First-principles data

DFT-LDA run on Na2TaNbO6 in Pmm2 finished: calculated smallest direct gap = 2.060 eV
DFT (PBEsol) run on NiAl7 in C2/m, -0.75% biaxial strain in the (001) plane (remark: doubtful: the k-mesh, or the interpolation on it, may be too coarse) finished: density of states within about 0.2 eV of the Fermi level = 0.403 states/eV per atom
PET-MAD-S 1.6 (machine-learned potential) run on ordered Mg0.5Zn0.5O in Pmn2_1 finished: volume = 12 Å³/atom
rev-vdW-DF2 run on Re2VS4Se2, sheet, in-plane εxx = εyy = +2% finished: density of states within about 0.2 eV of the Fermi level = 0.334 states/eV per atom, energy relative to the unstrained cell = 9.337 meV/atom, mean in-plane stress, positive in tension = 2.577 N/m
r2SCAN meta-GGA run on PtCu5 in Cmmm, [001] axis strained uniaxially by +2% finished: lattice constant a = 3.676 Å, lattice constant b = 10.67 Å, lattice constant c = 3.748 Å, density = 11.59 g/cm³, mean distance to the nearest neighbour = 2.530 Å, shortest distance from Pt to its first shell of neighbours = 2.591 Å
DFT (PBEsol) run on FeB in Pnma, +1% uniaxial strain along [001], other dimensions held finished: magnetic moment = 0.6 μB/atom [lab value: unstrained FeB (beta-FeB type, Pnma): saturation moment per atom 0.55 μB (4 K, magnetometry)]
DFT (PBEsol) run on Ti4C3N in Pm-3m finished: lowest optical phonon at the zone centre (negative if imaginary) = 295.9 cm⁻¹
DFT (PBEsol) run on matlockite (PbFCl) in P4/nmm, -1% biaxial strain in the (100) plane finished: static dielectric constant = 36
DFT (PBEsol) run on wurtzite MgO in P6_3mc finished: calculated band gap = 3.4 eV [lab value: MgO (Fm-3m): band gap 8.0 eV (probably optical gap)]
DFT (PBE) run on LuCeSn6 in P4/mmm finished: formation energy = -0.4 eV/atom
DFT (PBEsol) run on Mn3Fe3Ga2 in Amm2, +1.5% biaxial strain in the (010) plane finished: density of states within about 0.2 eV of the Fermi level = 0.985 states/eV per atom, spin polarisation near the Fermi level = 30.80 %, largest spin moment on one atom = 1.867 μB, energy relative to the unstrained cell = 5.272 meV/atom, mean in-plane stress, positive in tension = 5.067 GPa
MS2 run on Pb2SnI6 in P3m1, +1.5% (0001) biaxial strain finished: calculated smallest direct gap = 2.153 eV